Calculated properties

1T-HfSe<sub>2</sub>, [11-20]–[0001] shear strain: +4.5% by r2SCAN+rVV10 → calculated smallest direct gap 1.696 eV [experiment: unstrained HfSe2 (1T, P-3m1): smallest direct gap = 2.02 eV (reflectivity)]
ZnCdMgO<sub>3</sub> in Cm, (001) in-plane biaxial strain of +1% by PBEsol → volume 13.3 Å³/atom